| Formula | Space group | System | experiment | Theory | Result |
|---|---|---|---|---|---|
| HfTaC2 | P4/mmm, no. 123 | - | HfTaC2 (alloy, Fm-3m): Young's modulus 523.8 GPa | r2SCAN | near-Fermi-level density of states (DOS, window half-width ≈ 0.2 eV) 0.250 states/eV per atom; mean Fermi velocity ⟨vF⟩ 8.594 10⁵ m/s; Hill-averaged shear modulus GH 219.5 GPa; Hill Young's modulus EH 528.4 GPa; second-order elastic constant C11 578.0 GPa; second-order elastic constant C12 182.3 GPa |
| TaWSe4 | P-6m2, no. 187 | - | - | LDA | near-Fermi-level density of states (DOS, window half-width ≈ 0.2 eV) 0.444 states/eV per atom |
| TiVSiGe | Pm, no. 6 | +1.6% (010) biaxial strain | - | r2SCAN | near-Fermi-level density of states (DOS, window half-width ≈ 0.2 eV) 0.564 states/eV per atom; mean Fermi velocity ⟨vF⟩ 3.743 10⁵ m/s |
| V2SiGe | Pmmm | - | - | PBE | near-Fermi-level density of states (DOS, window half-width ≈ 0.2 eV) 0.738 states/eV per atom |
| L12 Pt3Zn | - | - | - | LDA | near-Fermi-level density of states (DOS, window half-width ≈ 0.2 eV) 0.820 states/eV per atom; mean Fermi velocity ⟨vF⟩ 4.603 10⁵ m/s |
| DyY | P-6m2, no. 187 | - | - | LDA (VWN) | near-Fermi-level density of states (DOS, window half-width ≈ 0.2 eV) 6.584 states/eV per atom; mean Fermi velocity ⟨vF⟩ 0.709 10⁵ m/s; spin polarization near the Fermi level -75.65 %; maximum atom-resolved spin moment 4.711 μ_B |
| SnSi4Ge5 | R3m, no. 160 | -1.5% (10-10) biaxial strain | - | AM05 | near-Fermi-level density of states (DOS, window half-width ≈ 0.2 eV) 0.050 states/eV per atom |
| TaSe2 | - | 2D sheet, uniaxially strained in-plane by -2%, normal to a shortest lattice vector | - | PW91 | near-Fermi-level density of states (DOS, window half-width ≈ 0.2 eV) 0.792 states/eV per atom |
| fluorite-type LaH2 | - | - | - | WC | near-Fermi-level density of states (DOS, window half-width ≈ 0.2 eV) 0.328 states/eV per atom; mean Fermi velocity ⟨vF⟩ 4.957 10⁵ m/s |
| MnFePd6 | P4/mmm | on the lattice of MnFeNi6 | - | PBEsol | near-Fermi-level density of states (DOS, window half-width ≈ 0.2 eV) 0.727 states/eV per atom; spin polarization near the Fermi level -2.84 %; maximum atom-resolved spin moment 3.223 μ_B |
| BaSc2NbO6 | R32, no. 155 | constrained to the SrSc2NbO6 lattice | - | PBE | near-Fermi-level density of states (DOS, window half-width ≈ 0.2 eV) 0.528 states/eV per atom |
| face-centered cubic Pd | - | - | - | r2SCAN | near-Fermi-level density of states (DOS, window half-width ≈ 0.2 eV) 2.079 states/eV per atom; mean Fermi velocity ⟨vF⟩ 2.859 10⁵ m/s |